| Compound | Symmetry | Case | Theory | Remark | Result | lab value |
|---|---|---|---|---|---|---|
| V3BO | No. 63 | - | r2SCAN meta-GGA | - | energy of formation -1.19 eV/atom | - |
| ScZr8Co9Ni3Sn9 | P31m | - | r2SCAN meta-GGA | - | bulk modulus 128 GPa | - |
| Ga3Te4I | C2 | - | r2SCAN+rVV10 | - | energy of formation -0.38 eV/atom | - |
| indium gallium selenide (InGa3Se6) | No. 36 | - | r2SCAN+rVV10 | - | volume 25.3 Å³/atom | - |
| yttrium silicide (YSi5) | No. 164 | - | r2SCAN meta-GGA | - | net moment 0.00 μB/atom | - |
| cobalt iron indium oxide (CoFe3In4O12) | No. 11 | - | r2SCAN+U | - | bulk modulus 187 GPa | - |
| CuGaSiP3 | Pnnm | no spin | r2SCAN+rVV10 | - | energy of formation -0.27 eV/atom | - |
| Sr4TaP | P4/nmm | - | r2SCAN meta-GGA | - | largest atomic moment 0.08 μB; magnetisation 0.00 T; size of the spin polarisation at Fermi level 0.00 %; lead of parallel spins over the best other order -125 meV per magnetic atom | - |
| CaSiAs2S6 | No. 8 | - | r2SCAN meta-GGA | - | calculated least direct gap 2.53 eV | - |
| strontium monoxide (SrO) | No. 205 | - | r2SCAN meta-GGA | - | electronic permittivity by r2SCAN 3.42 | SrO (Fm-3m): electronic permittivity 3.46 |
| Mn2IrPd2Be intermetallic | No. 123 | - | r2SCAN meta-GGA | - | largest atomic moment 3.91 μB; magnetisation 0.04 T; size of the spin polarisation at Fermi level 6 %; lead of parallel spins over the best other order -220 meV per magnetic atom | - |
| gold zirconium oxide (Au4ZrO4) | No. 1 | - | r2SCAN meta-GGA | - | density 12.07 g/cm³; energy above competing phases 64 meV/atom; cohesive energy 4.65 eV/atom; states at Fermi level 0.12 per eV per atom | - |
| lanthanum manganese iron carbide (La3MnFe2C6) | No. 38 | - | r2SCAN meta-GGA | - | volume 14.4 Å³/atom | - |
| copper iridium oxide (Cu2IrO5) | No. 65 | - | r2SCAN meta-GGA | - | energy of formation -0.67 eV/atom | - |
| YCrSiO5 | C2/c | - | r2SCAN meta-GGA | - | density 4.63 g/cm³; cohesive energy 6.43 eV/atom | - |
| Ti11B18C2 | Immm | - | r2SCAN meta-GGA | - | density 4.64 g/cm³; energy above competing phases 65 meV/atom; cohesive energy 6.78 eV/atom; states at Fermi level 0.16 per eV per atom | - |
| CuIn3O6 | Ia-3 | - | r2SCAN meta-GGA | - | net moment 0.00 μB/atom | - |
| CaFe2(CO3)4 | No. 2 | - | r2SCAN+U | - | lead of parallel spins over the best other order -11 meV per magnetic atom | - |
| ScTi3Mn8 intermetallic | No. 12 | - | r2SCAN meta-GGA | - | volume 14.9 Å³/atom | - |
| TcAs4 | C2/c | (110) surface | r2SCAN meta-GGA | may be polar | surface energy 0.96 J/m2 | - |
| ZrNbMoS5 | C2/c | - | r2SCAN+rVV10 | - | energy of formation -1.35 eV/atom | - |
| Ti2VCN2 | I4/mmm | no spin | r2SCAN meta-GGA | - | density 5.53 g/cm³; cohesive energy 6.67 eV/atom; states at Fermi level 0.392 per eV per atom | - |
| barium molybdenum oxide (BaMo2O4) | No. 18 | - | r2SCAN+U | - | largest atomic moment 1.72 μB; magnetisation 0.00 T | - |
| cadmium zinc sulfide (CdZnS2) | No. 33 | - | HSE06 hybrid DFT | - | energy of formation -0.87 eV/atom | - |